## SnZrHfS6 (Cm, monoclinic)
SevenNet-l3i5+D3(BJ) (machine-learned potential) results
V/N: 22.0 Å^3/atom

## GeSiC2 (P-6m2, hexagonal), at 4.5 GPa
rev-vdW-DF2 results
calculated band gap: 1.07 eV

## In2BiSbS2 (Cm), -1% uniaxial strain along [010]
DD-r²SCANH results
calculated lowest direct band-gap energy E_dir: 1.718 eV

## IrSr2 (Fm-3m, cubic)
r2SCAN results
C44: 9.70 GPa
Poisson's ratio (Voigt–Reuss–Hill average): 0.316
aggregate compressional wave velocity VP: 3.163 km/s
shear sound speed (polycrystalline): 1.642 km/s
elastic-constant Debye temperature TD: 173.3 K

## AuPtSr2N (P4/mmm, tetragonal)
LDA results
E_f: -0.82 eV/atom

## Co4FeZr (F-43m, cubic)
r2SCAN results
V/N: 12.7 Å^3/atom

## niobium monosulfide (NbS) (P-6m2, hexagonal)
r2SCAN results
lattice parameter a: 3.300 Å
cell parameter along the c axis: 3.314 Å
ρ_calc: 6.640 g/cm^3
avg. NN distance rNN: 2.525 Å
S–neighbour distance averaged over the 6 closest atoms: 2.525 Å
measured: a = 3.32, c = 3.23 Å (WC type, S-poor, in equilibrium with Nb, X-ray powder diffraction)

## AgPt2 (P-3m1, trigonal)
HSE06 results
V/N: 15.7 Å^3/atom

## Sn2Si3 (Imm2, orthorhombic)
rMS-RPBEl results
D(E) averaged from about 0.2 eV below to about 0.2 eV above EF: 0.050 states/eV per atom

## Hf2N2Se (Immm, orthorhombic)
DSH results
calculated band gap: 3.07 eV

## Al2HgInZn2 (P4mm, tetragonal)
HSE06 results
remark: doubtful
D(E) averaged from about 0.4 eV below to about 0.4 eV above EF: 0.280 states/eV per atom

## PNO (Cc)
PET-OMAD-S (machine-learned potential) results
mean κ_lat (T = 300 K): 37.77 W/(m·K)
lattice thermal conductivity (κxx + κyy + κzz)/3 at 300 K with one isotope per element: 37.81 W/(m·K)

## strontium carbonate (SrCO3) (R3m, rhombohedral), +2% uniaxial strain along [1-100]
MACE-MPA-0 (machine-learned potential) results
lowest zone-center optical phonon frequency (negative if imaginary): 49.50 cm-1

## Ga4PSb3 (Cm, monoclinic)
LDA results
D(E) averaged from about 0.2 eV below to about 0.2 eV above EF: 0.037 states/eV per atom

## Ge2SeS (Pmc2_1, orthorhombic)
HSE06 results
calculated band gap: 1.53 eV
measured: Ge2SeS (alloy, Pnma): band gap = 1.28 eV (optical absorption)

## YTeH (P6_3/mmc, hexagonal)
PET-OMat-S (machine-learned potential) results
E_f: -1.13 eV/atom